Calculated properties

In the lab, K3Sb (P63/mmc) shows a volume of 42.02 Å³/atom (diffraction). Within PET-OMAD-S (machine-learned potential), hexagonal potassium antimonide is found to have a volume per atom of 42 Å^3/atom. Within sX-LDA, SrPdCu<sub>2</sub> [R-3m] is found to have a theoretical VBM–CBM gap of 0.0 eV. Sr<sub>2</sub>RuInO<sub>6</sub> [Fm-3m] was studied in HSE06 hybrid DFT (remark: not the ground state), where its formation energy per atom equals -2.0 eV/atom. Rb<sub>6</sub>Te<sub>2</sub>SeS [P3] was studied in DFT (PBEsol), where its θ<sub>D</sub>^el equals 146.6 K. Within DFT (PBEsol), BaHfIrAl [F-43m] (remark: doubtful: two programs disagree under PBEsol) is found to have a real refractive index (193 nm) of 1.379 and an imaginary refractive index (193 nm) of 2.492. Within r2SCAN meta-GGA, Zn<sub>2</sub>Ga [P-3m1] is found to have an out-of-plane (c-axis) ρλ product of 9.545 10⁻¹⁶ Ω m². Within DFT (PBEsol), ScGe<sub>2</sub>NbO<sub>8</sub> [I-4m2] is found to have a CBM effective mass of 1.58 mₑ. nickel dioxide [P6<sub>3</sub>mc] (+1.5% biaxial strain in the (0001) plane, other dimensions held) was studied in Hartree-Fock, where its theoretical VBM–CBM gap equals 11.3 eV. Within HSE06 hybrid DFT, SrCaSc4O8 [F-43m] (+1.5% biaxial strain in the (110) plane) is found to have a lowest q = 0 optical phonon frequency ν<sub>opt</sub> (minus sign if imaginary) of 153.0 cm⁻¹. BaMgPd<sub>2</sub>Cd<sub>2</sub> [P-3m1] was studied in PET-OMAD-S (machine-learned potential), where its formation energy per atom equals -0.4 eV/atom. Zr<sub>4</sub>Hf<sub>4</sub>SiGe<sub>3</sub> [I4mm] was studied in DFT (PBEsol), where its incompressibility equals 129 GPa. Within DFT (PBEsol), SrYAl<sub>4</sub> [F-43m] is found to have an incompressibility of 67 GPa. Within PBEsol+U, CaNiF<sub>6</sub> [R-3] is found to have a theoretical VBM–CBM gap of 2.2 eV. Within SevenNet-l3i5 (machine-learned potential), SnPbCl4 [P-1] is found to have a volume per atom of 31 Å^3/atom. Within DFT (PBEsol), L12 MnPd<sub>3</sub> [Pm-3m] is found to have a formation energy per atom of -0.2 eV/atom. KNaLi<sub>2</sub>Be<sub>4</sub>P<sub>4</sub> [C2/m] was studied in vdW-DF-cx (remark: doubtful: it includes the strain energy of another functional's geometry), where its ΔH<sub>mix</sub> relative to NaLiBe<sub>2</sub>P<sub>2</sub> (P-3m1) and KLiBe<sub>2</sub>P<sub>2</sub> (P-3m1) equals 10.62 meV per atom.